Calculated properties

Q: What does HSE06 give for PtMgF6 (#12)?
A: The theoretical min. direct gap is 4.73 eV, the bandgap calculated with spin–orbit coupling (SOC) is 4.57 eV and the theoretical direct band gap with SOC is 4.66 eV.

Q: What does HSE06 give for LaSeF (lanthanum fluoroselenide) (#187)?
A: The theoretical min. direct gap is 2.16 eV, the bandgap calculated with spin–orbit coupling (SOC) is 2.01 eV and the theoretical direct band gap with SOC is 2.01 eV.
In experiments on LaSeF (P4/nmm), the band gap is 2.2 eV.

Q: What does r2SCAN+rVV10 give for Fe2BaSe3 (#6)?
A: The theoretical min. direct gap is 0.97 eV.
Measurements on Fe2BaSe3 (Pnma) find a band gap of 0.25 eV (single crystal, 300 K, optical conductivity onset from reflectivity).

Q: What does HSE06 give for PaSc2Tl2Se6 (#12)?
A: The theoretical min. direct gap is 1.95 eV.

Task: estimate the HSE06 result for MnTl3Br6 (#2).
Answer: theoretical min. direct gap 0.49 eV and bandgap calculated with spin–orbit coupling (SOC) 0.50 eV

Task: estimate the HSE06 result for NbBa2N3 (#64).
Answer: theoretical min. direct gap 2.90 eV and bandgap calculated with spin–orbit coupling (SOC) 2.90 eV

Q: What does HSE06 give for AgLiCs2Se2 (#72)?
A: The theoretical min. direct gap is 2.54 eV and the bandgap calculated with spin–orbit coupling (SOC) is 2.41 eV.

Q: What does HSE06 give for C14H12F2N6O2S (P-1)?
A: The theoretical min. direct gap is 3.81 eV and the bandgap calculated with spin–orbit coupling (SOC) is 3.78 eV.

Q: What does HSE06 give for Cs7O2Br3 (I4/mmm)?
A: The theoretical min. direct gap is 1.79 eV and the bandgap calculated with spin–orbit coupling (SOC) is 1.79 eV.

Task: estimate the HSE06 result for CrBaS2 (#129).
Answer: theoretical min. direct gap 1.14 eV

Q: What does HSE06 give for TaCsN2 (#122)?
A: The theoretical min. direct gap is 3.26 eV, the bandgap calculated with spin–orbit coupling (SOC) is 3.14 eV and the theoretical direct band gap with SOC is 3.19 eV.
Experimentally, TaCsN2 (Fd-3m) has a band gap of 2.2 eV (powder, diffuse reflectance).

Q: What does HSE06 give for C13H15BrO3 (P21)?
A: The theoretical min. direct gap is 4.43 eV and the bandgap calculated with spin–orbit coupling (SOC) is 4.35 eV.

Q: What does HSE06 give for C18H18Cl2O (#2)?
A: The theoretical min. direct gap is 5.14 eV and the bandgap calculated with spin–orbit coupling (SOC) is 5.11 eV.

Task: estimate the GW (G₀W₀@r2SCAN) result for ZrMgN2 (#166).
Answer: theoretical min. direct gap 3.22 eV, quasiparticle residue at the top of the valence band 0.76, spectral weight of the quasiparticle peak at the CBM 0.80, bandgap calculated with spin–orbit coupling (SOC) 2.13 eV and theoretical direct band gap with SOC 3.19 eV

Q: What does r2SCAN give for Ra2BiCmO6 (#12)?
A: The theoretical min. direct gap is 1.22 eV.

Q: What does HSE06 give for Sn3K4Se8 (#68)?
A: The theoretical min. direct gap is 2.42 eV, the bandgap calculated with spin–orbit coupling (SOC) is 2.35 eV and the theoretical direct band gap with SOC is 2.35 eV.